| Compound | Symmetry | System | Method | Result | measured |
|---|---|---|---|---|---|
| C6H12N2PdS4 | P-1 | - | DSH | calculated direct gap Eg,dir 5.046 eV | - |
| Bi1 Pb1 Rb1 | P6_3mc | (11-20) in-plane biaxial strain of +1% | PBE0 | calculated direct gap Eg,dir 1.069 eV | - |
| lutetium phosphate (LuPO4) | I4_1/amd | in the unit cell of LuSbO4 | LDA | calculated direct gap Eg,dir 3.937 eV | - |
| C26H16O2 | P2_1/c | (010) in-plane biaxial strain of +2% | rev-vdW-DF2 | calculated direct gap Eg,dir 1.867 eV | - |
| As1 I6 Mg1 Na1 | P312 | - | AM05 | calculated direct gap Eg,dir 2.248 eV | - |
| MgHgSn2O6 | R3 | - | HSE06 | calculated direct gap Eg,dir 2.744 eV; directionally averaged hole effective mass (harmonic mean) 1.980 m0 | - |
| KCdCO3H | P-6m2 | in the unit cell of KCdCO3F | LDA | calculated direct gap Eg,dir 1.373 eV | - |
| H1 La1 S1 | P-6m2 | at a pressure of 12 GPa | GW (G0W0@HSE06) | calculated direct gap Eg,dir 3.683 eV | - |
| C2H6N10O2 | P-1 | at a pressure of 1.5 GPa | r²SCAN+D3(BJ) | calculated direct gap Eg,dir 3.469 eV | - |
| As1 Bi1 Se3 | R3m | - | LDA | calculated direct gap Eg,dir 0.196 eV | - |
| YScSe2O6F2 | Pm | +1.6% biaxial strain in the (010) plane, other dimensions held | HSE06 | calculated direct gap Eg,dir 5.352 eV | - |
| Fe1 Hf2 P2 Pd1 | P-4m2 | - | B1WC | calculated direct gap Eg,dir 2.107 eV | - |
| anatase titanium dioxide | I4_1/amd | uniaxially strained by -1% along [100] | revM06 | calculated direct gap Eg,dir 6.162 eV; median optical transition energy E_med 9.985 eV | unstrained TiO2 (anatase, I41/amd): smallest direct gap = 3.5 eV |
| Br6 Mg1 Sn1 | P312 | - | r²SCAN+D3(BJ) | calculated direct gap Eg,dir 1.064 eV | - |
| Cu1 Mg1 Rb1 Te2 | I-4m2 | - | HSE06 | calculated direct gap Eg,dir 2.608 eV | - |
| Cs2 F4 O2 Te1 | I4/mmm | - | vdW-DF3-opt1 | calculated direct gap Eg,dir 3.324 eV | - |
| hafnium germanate (HfGeO4) | Cmmm | (100) in-plane biaxial strain of -2.4% | HSE06 | calculated direct gap Eg,dir 3.520 eV; median optical transition energy E_med 12.39 eV; ΔE vs. the undeformed cell 23.44 meV/atom; average in-plane stress (σxx + σyy)/2 (tensile > 0) -14.92 GPa | - |
| Al2 Se1 Te1 | P-6m2 | - | PBEsol+D3(BJ) | calculated direct gap Eg,dir 1.086 eV | - |
| La1 Na3 Se3 | R-3 | - | r²SCANh | calculated direct gap Eg,dir 3.725 eV; median optical transition energy E_med 6.321 eV | - |
| Bi1 Sb3 Se1 Te5 | - | 2D slab, +1% in-plane uniaxial strain perpendicular to the shortest lattice vector | HSE06@PBE | calculated direct gap Eg,dir 1.403 eV | - |
| BeCN2 | I-42d | - | BEEF-vdW | calculated direct gap Eg,dir 4.615 eV | - |
| Ge1 Hf2 O8 Ti1 | Cmmm | - | HSE06 | calculated direct gap Eg,dir 3.374 eV | - |
| SiS2 | C2 | - | LDA | calculated direct gap Eg,dir 2.981 eV | - |
| beta-acetonitrile (C2H3N) | Cmc21 | at 2 GPa | r²SCAN+D4 | calculated direct gap Eg,dir 6.782 eV | - |
| Al3 Ga1 P4 | Pmm2 | (100) in-plane biaxial strain of -1.5% | QSGW | calculated direct gap Eg,dir 2.251 eV | - |
| Li2 Nb6 O30 Ti7 | P3 | uniaxially strained by -3% along [1-100] | DD-PBE0 | calculated direct gap Eg,dir 4.162 eV | - |
| scheelite-type lutetium orthovanadate | - | (110) in-plane biaxial strain of -3.6% | B1WC | calculated direct gap Eg,dir 3.721 eV | unstrained LuVO4 (I41/amd): band gap = 3.79 eV (normal-incidence reflectance maximum) |
| Cs2 F6 Na1 Rh1 | Fm-3m | - | LDA | calculated direct gap Eg,dir 1.862 eV | - |
| Br6 Ca1 Si1 | R-3 | - | M08-SO | calculated direct gap Eg,dir 5.585 eV | - |
| Ag1 Al2 Na1 Te4 | I-4 | in the unit cell of AgCuAl2Te4 | PBEsol | calculated direct gap Eg,dir 2.004 eV | - |
| La4 O10 Pb1 Sn1 | P2/m | uniaxially strained by +4.5% along [010] | r²SCAN | calculated direct gap Eg,dir 1.482 eV | - |
| C14H8Se2 | P2_1/c | (100) in-plane biaxial strain of +2% | HSE06+D3(BJ) | calculated direct gap Eg,dir 3.184 eV; directionally averaged hole effective mass (harmonic mean) 2.933 m0 | - |